First-principles data

[PBEsol] cubic P1 Pd1 Ra1 [P213, cubic]: volume = 24.2 Å³/atom
[r²SCAN] monoclinic B2 Ba4 N4 O1 [C2/m, monoclinic]: volume = 20.3 Å³/atom [experiment: B2 Ba4 N4 O1 (Cmce): volume 19.11 Å³/atom (diffraction)]
[PBE] Ni2Pt6Al [P-31m]: volume = 14.5 Å³/atom
[r²SCAN] monoclinic Mo1 P2 Ru2 Zr1 [P21/m, monoclinic]: volume = 14.3 Å³/atom
[PBEsol] tetragonal In5 Nd1 Rh1 [P4/mmm, tetragonal]: volume = 22.9 Å³/atom
[r²SCAN] tetragonal La1 Ni2 P2 [I4/mmm, tetragonal]: volume = 16.0 Å³/atom [experiment: volume 15.47 Å³/atom (diffraction)]
[r²SCAN] tetragonal Dy1 La1 Ru2 Si2 [P4/nmm, tetragonal]: volume = 20.5 Å³/atom
[r²SCAN] orthorhombic Cu4 Sc3 Si4 [Immm, orthorhombic]: volume = 14.9 Å³/atom
[r²SCAN] orthorhombic In1 Nb1 O8 Te2 [Pca21, orthorhombic]: volume = 13.4 Å³/atom [experiment: volume 13.19 Å³/atom (298 K, diffraction)]
[r²SCAN+rVV10] monazite-type strontium chromate(VI): volume = 14.0 Å³/atom [experiment: volume 14.26 Å³/atom (diffraction)]
[r²SCAN] rhombohedral Hg2 In1 O6 Ta1 [R-3, rhombohedral]: volume = 12.8 Å³/atom
[r²SCAN] monoclinic CaAl2O4 (calcium monoaluminate) [P21/m, monoclinic]: volume = 10.8 Å³/atom [experiment: CaAl2O4 (P21/c): volume 12.76 Å³/atom (diffraction)]
[r²SCAN+rVV10] orthorhombic Be1 Cu1 Se2 Tl1 [Cmme, orthorhombic]: volume = 20.2 Å³/atom
[r²SCAN+rVV10] rhombohedral Cs2 I2 O3 [R3m, rhombohedral]: volume = 29.6 Å³/atom
[r²SCAN] cubic cesium strontium bromide [Pm-3m, cubic]: volume = 42.5 Å³/atom
[r²SCAN] LaNi2 [P6/mmm]: volume = 19.1 Å³/atom [experiment: LaNi2 (Fd-3m): volume 16.56 Å³/atom (diffraction)]
[r²SCAN+rVV10] monoclinic Bi1 Nb2 Ta7 [C2/m, monoclinic]: volume = 19.0 Å³/atom
[r²SCAN] Sr4ScAl3O10 [Pnc2]: volume = 13.1 Å³/atom
[r²SCAN] orthorhombic cesium orthomolybdate: volume = 23.2 Å³/atom [experiment: volume 23.15 Å³/atom (diffraction)]
[HSE06] trigonal Ag1 Na1 O4 Sc2 [P-3m1, trigonal]: volume = 12.7 Å³/atom
[r²SCAN] Y2CdSe4 [P2/c]: volume = 28.9 Å³/atom
[r²SCAN+rVV10] tetragonal Pt2 Th1 [I4/mmm, tetragonal]: volume = 20.8 Å³/atom
[r²SCAN+D3] BaLaBrF4 [R3m]: volume = 19.1 Å³/atom
[PBE] rhombohedral Au7 Ba2 Cs2 Sn2 [R-3m, rhombohedral]: volume = 31.5 Å³/atom
[r²SCAN] monoclinic ordered Rh2GeSb0.5P0.5 [Pm, monoclinic]: volume = 15.7 Å³/atom
[r²SCAN] cubic Mg1 Ni2 [Fd-3m, cubic]: volume = 12.8 Å³/atom [experiment: Mg1 Ni2 (P63/mmc): volume 13.29 Å³/atom (diffraction)]
[r²SCAN] rhombohedral Ge3 In2 O18 Te3 [R32, rhombohedral]: volume = 11.9 Å³/atom
[r²SCAN] orthorhombic Ca3 Pb1 S4 [Pmmm, orthorhombic]: volume = 24.1 Å³/atom
[r²SCAN+rVV10] monoclinic lanthanum orthoborate: volume = 12.7 Å³/atom [experiment: volume 12.86 Å³/atom (diffraction)]
[r²SCAN+rVV10] ZrAsS [P4/nmm]: volume = 18.2 Å³/atom
[r²SCAN] cubic Be1 Ge1 Rh2 [Fm-3m, cubic]: volume = 12.2 Å³/atom
[r²SCAN] Ti3Rh9Pt6H2 [C2]: volume = 13.3 Å³/atom